We ran DFT-PBEsol on B2 CoTi (ε_biax = +2% in the (110) plane) and found that its electronic DOS in a window of about ±0.2 eV centered on the Fermi energy is 1.073 states/eV per atom, its avg. Fermi velocity v_F is 3.136 10⁵ m/s, its spin polarization P close to the Fermi level is 19.29 %, its largest local magnetic moment (spin contribution) is 0.833 μB, its E_strained − E_unstrained is 8.548 meV/atom and its mean in-plane normal stress in the tension-positive convention is 5.097 GPa.
When In₂H₂IBr₃ [P3m1] is calculated with optB88-vdW, the electronic DOS in a window of about ±0.2 eV centered on the Fermi energy is 0.351 states/eV per atom.
We ran r²SCAN+SOC on Heusler GaMnRu₂ [Fm-3m] (remark: not the ground state) and found that its electronic DOS in a window of about ±0.2 eV centered on the Fermi energy is 0.432 states/eV per atom, its largest local magnetic moment (spin contribution) is 3.042 μB and its maximum absolute site-resolved orbital moment m_orb is 0.033 μB.
When Cr₃Sr₂As₂O₂ [I-4m2] is calculated with LDA+U, the electronic DOS in a window of about ±0.2 eV centered on the Fermi energy is 0.359 states/eV per atom, the spin polarization P close to the Fermi level is 20.97 % and the largest local magnetic moment (spin contribution) is 3.794 μB. Measurements on Cr3Sr2As2O2 (I4/mmm) find an ordered moment of 3.1 μB (for Cr, 4 K, neutron powder diffraction).